Computed values

Within DFT-PBEsol, AlAsIn2P2 (I-4m2) is found to have a V/N of 24 A^3/atom.
AuCu3-type YSn3 (Pm-3m) was studied in DFT-PBEsol, where its V/N equals 25 A^3/atom.
hexagonal-diamond Ge (P63/mmc) was studied in GFN1-xTB (tight binding), where its V/N equals 24 A^3/atom. Experiment gives Ge (Fd-3m) a volume of 22.64 Å³/atom (298 K, diffraction).
vacancy-ordered double perovskite rubidium hexabromotellurate(IV) (Fm-3m) was studied in MACE-MPA-0+D3(BJ) (machine-learned potential), where its V/N equals 35 A^3/atom.
dhcp metallic silver (started as P63/mmc) was studied in DFT-PBE, where its V/N equals 18 A^3/atom. Experimentally, Ag (P63/mmc) has a volume of 18.04 Å³/atom (diffraction).
Within DFT-PBEsol, wurtzite BeO (P63mc) is found to have a V/N of 7 A^3/atom. In experiments on BeO (P63mc), the volume is 6.90 Å³/atom (diffraction).
rock salt cadmium monosulfide was studied in r²SCAN+D4, where its V/N equals 20 A^3/atom. In experiments on CdS (F-43m), the volume is 24.81 Å³/atom (diffraction).
Within DFT-PBEsol, 3C-SiC (F-43m) (-1.2% biaxial strain in the (001) plane) is found to have a V/N of 10 A^3/atom. Experimentally, unstrained SiC (F-43m) has a volume of 10.35 Å³/atom (diffraction).
AlLi2Rh (F-43m) was studied in DFT-PBEsol, where its V/N equals 13 A^3/atom. When it is measured, the volume is 13.57 Å³/atom (diffraction).
zinc-blende GaP (F-43m) was studied in DFT-PBEsol, where its V/N equals 20 A^3/atom. In experiments on GaP (F-43m), the volume is 20.24 Å³/atom (diffraction).
Li3In2 (R-3m) was studied in DFT-r2SCAN, where its V/N equals 19 A^3/atom. In experiments on Li3In2 (R-3m), the volume is 19.18 Å³/atom (diffraction).
Within PET-OMAD-S (machine-learned potential), Na2O (sodium monoxide) (Fm-3m) is found to have a V/N of 14 A^3/atom. Experiment gives it a volume of 14.25 Å³/atom (diffraction).
δ-titanium(II) hydride (Fm-3m) was studied in DFT-PBE, where its V/N equals 7 A^3/atom. As measured, it has a volume of 7.25 Å³/atom (diffraction).
Al2AsInP2 (I-4m2) (-3% biaxial strain in the (001) plane) was studied in PBEsol+D3, where its V/N equals 22 A^3/atom.
matlockite ClFPb was studied in DFT-PBEsol, where its V/N equals 20 A^3/atom. As measured, it has a volume of 20.32 Å³/atom (diffraction).
ordered Sc0.5Al0.5N (P4/mmm) was studied in PET-MAD-S 1.6 (machine-learned potential), where its V/N equals 10 A^3/atom.
Within DFT (LDA), ordered Na1.25Li0.75Te (P-43m) is found to have a V/N of 27 A^3/atom.
Within MACE-MPA-0 (machine-learned potential), CHfNTa (P3m1) is found to have a V/N of 12 A^3/atom.
Mo2NbPt (P42/mmc) was studied in PET-MAD-S 1.6 (machine-learned potential), where its V/N equals 16 A^3/atom.
AgAlRhRu (F-43m) was studied in DFT-r2SCAN, where its V/N equals 14 A^3/atom.
Within DFT-PBE, hexagonal lanthanum oxysulphide (P-3m1) (at 6 GPa) is found to have a V/N of 19 A^3/atom. In the lab, La2O2S (P-3m1) at ambient pressure shows a volume of 19.70 Å³/atom (diffraction).
NbSi4W (P4/mmm) was studied in DFT-PBEsol, where its V/N equals 14 A^3/atom.
Within DFT-r2SCAN, BeWO4 (beryllium tungstate) (F-43m) is found to have a V/N of 20 A^3/atom.
Within DFT-PBE, α-scandium is found to have a V/N of 25 A^3/atom. In experiments on Sc (P63/mmc), the volume is 24.81 Å³/atom (diffraction).